First-principles data

## K2NaGaI4 in #10, neutral iodine-site vacancy (V_{I}) (next to 2 Ga, 3 K and 1 Na), periodic cell with 32 atoms
hybrid DFT (HSE06) results
computed maximum gap around the Fermi energy: 2.143 eV
computed HOMO-LUMO gap: 1.172 eV
net magnetic moment of the simulation cell (spin only): 1 Bohr magnetons
maximum site-projected spin moment: 0.227 Bohr magnetons

## Ba2MgAs2 in #36, strontium incorporated on the barium sublattice (Sr_{Ba}) (7-fold site), 1 in every 12 substituted
r²SCAN+rVV10 results
computed maximum gap around the Fermi energy: 1.185 eV
computed HOMO-LUMO gap: 1.185 eV

## SrTe2 in #62, neutral tellurium-site vacancy (V_{Te}) (8-fold site), periodic cell with 24 atoms
DD-RSH-CAM results
remark: doubtful: the cells may differ in a second way, such as a distortion that only some of them made, so their differences needn't come from the stated change
computed maximum gap around the Fermi energy: 1.274 eV
computed HOMO-LUMO gap: 1.274 eV

## Cd4Zn2S5Se in #156, gold incorporated on the cadmium sublattice (Au_{Cd}) (site 1 of 4), 1 in every 12 substituted
hybrid DFT (HSE06) results
remark: doubtful: the run may have ended in a false, metastable or unconverged electronic or spin state
computed maximum gap around the Fermi energy: 1.155 eV
net magnetic moment of the simulation cell (spin only): 0.000 Bohr magnetons
maximum site-projected spin moment: 0.000 Bohr magnetons

## LaFeAl2O6 in #146, neutral aluminum-site vacancy (V_{Al}) (site 1 of 2), periodic cell with 40 atoms
DD-r²SCANH results
remark: not the ground state
computed maximum gap around the Fermi energy: 1.085 eV
computed HOMO-LUMO gap: 0.000 eV
net magnetic moment of the simulation cell (spin only): 17 Bohr magnetons
maximum site-projected spin moment: 3.971 Bohr magnetons

## Sc2InF7 in #65
HISS results
computed maximum gap around the Fermi energy: 5.277 eV
computed HOMO-LUMO gap: 5.277 eV

## Ga2Al5P7 in #160
hybrid DFT (HSE06) results
computed maximum gap around the Fermi energy: 2.193 eV
computed HOMO-LUMO gap: 2.193 eV

## Ga3Al3P4As2 in #8, neutral gallium-site vacancy (V_{Ga}) (site 3 of 3), periodic cell with 36 atoms
DD-RSH-CAM results
remark: doubtful: the moment doesn't fit the electron count, so bands are partly filled on this k-mesh
computed maximum gap around the Fermi energy: 1.391 eV
computed HOMO-LUMO gap: 0.000 eV
net magnetic moment of the simulation cell (spin only): 1.5 Bohr magnetons
maximum site-projected spin moment: 0.306 Bohr magnetons

## ordered KTa0.75Nb0.25O3 in #229, neutral potassium-site vacancy (V_{K}), periodic cell with 40 atoms
DFT (r2SCAN) results
computed maximum gap around the Fermi energy: 2.640 eV
computed HOMO-LUMO gap: 0.000 eV

## barium metasilicate (BaSiO3) in #19, germanium incorporated on the silicon sublattice (Ge_{Si}), with 12.5% germanium
hybrid DFT (HSE06) results
computed maximum gap around the Fermi energy: 6.138 eV
computed HOMO-LUMO gap: 6.138 eV

## BaBOF3 in #14, chlorine incorporated on the fluorine sublattice (Cl_{F}) (site 1 of 3), 1 in every 24 substituted
HISS results
remark: doubtful: the cell isn't fully relaxed
computed maximum gap around the Fermi energy: 9.401 eV
computed HOMO-LUMO gap: 9.401 eV

## Na2CaSnBr6 in #146, neutral sodium-site vacancy (V_{Na}) (site 1 of 2), periodic cell with 30 atoms
DFT (LDA) results
computed maximum gap around the Fermi energy: 3.097 eV
computed HOMO-LUMO gap: 0.052 eV

## potassium plumbite (K2PbO2) in #2
GW (G₀W₀@r²SCAN) results
computed maximum gap around the Fermi energy: 3.228 eV
computed HOMO-LUMO gap: 3.228 eV

## nickel selenite (NiSeO3) in #62, neutral nickel-site vacancy (V_{Ni}), periodic cell with 40 atoms
HSE12 results
remark: not the ground state
computed maximum gap around the Fermi energy: 1.779 eV
computed HOMO-LUMO gap: 1.135 eV
net magnetic moment of the simulation cell (spin only): 12 Bohr magnetons
maximum site-projected spin moment: 1.793 Bohr magnetons

## Sr2H2BrI in #99, neutral bromine interstitial (Br_{i}), periodic cell with 24 atoms
r²SCAN0 results
computed maximum gap around the Fermi energy: 2.691 eV
computed HOMO-LUMO gap: 2.582 eV
net magnetic moment of the simulation cell (spin only): 1 Bohr magnetons
maximum site-projected spin moment: 0.083 Bohr magnetons

## PbN2S2 in P212121, neutral S-on-Pb antisite, 40-atom cell
B1WC results
computed maximum gap around the Fermi energy: 1.461 eV
computed HOMO-LUMO gap: 1.461 eV

## KNaTiF6 in #149, neutral interstitial xenon atom (Xe_{i}), periodic cell with 27 atoms
r²SCAN+D3(BJ)-ATM results
computed maximum gap around the Fermi energy: 4.521 eV
computed HOMO-LUMO gap: 4.521 eV

## NiTa2O6 in P42/mnm, Hf substituting for Ni, 1 in 4
MS0 results
computed maximum gap around the Fermi energy: 2.078 eV
computed HOMO-LUMO gap: 0.000 eV

## wurtzite cadmium selenide, gallium incorporated on the cadmium sublattice (Ga_{Cd}), 1 in every 18 substituted
r²SCAN+rVV10 results
computed maximum gap around the Fermi energy: 0.967 eV
computed HOMO-LUMO gap: 0.000 eV
experiment: undoped CdSe (hexagonal, P63mc): band gap = 1.7 eV

## pyrite-type GeN2 in #205, arsenic incorporated on the nitrogen sublattice (As_{N}), with 6.25% arsenic
PBEsol+D3 results
computed maximum gap around the Fermi energy: 1.392 eV
computed HOMO-LUMO gap: 1.392 eV

## Mg2Zn4SeTe5 in #156, neutral zinc on the tellurium site (Zn_{Te}) (site 5 of 5), periodic cell with 36 atoms
DFT (r2SCAN) results
computed maximum gap around the Fermi energy: 0.672 eV
computed HOMO-LUMO gap: 0.000 eV

## ordered In0.75Ga0.25Te0.25S0.75 in #6, neutral sulfur on the tellurium site (S_{Te}), periodic cell with 32 atoms
r²SCANh results
computed maximum gap around the Fermi energy: 2.042 eV
computed HOMO-LUMO gap: 2.042 eV

## calcium orthovanadate (Ca3V2O8) in #12, platinum incorporated on the vanadium sublattice (Pt_{V}), 1 in every 8 substituted
DD-r²SCANH results
computed maximum gap around the Fermi energy: 3.427 eV
computed HOMO-LUMO gap: 3.427 eV
net magnetic moment of the simulation cell (spin only): 3 Bohr magnetons
maximum site-projected spin moment: 1.064 Bohr magnetons
experiment: undoped Ca3V2O8 (R3c): optical gap = 3.55 eV (powder, UV-vis diffuse reflectance onset)

## cubic double perovskite strontium aluminum niobate, arsenic incorporated on the aluminum sublattice (As_{Al}), 1 in every 4 substituted
vdW-DF3-opt2 results
computed maximum gap around the Fermi energy: 1.196 eV
computed HOMO-LUMO gap: 1.196 eV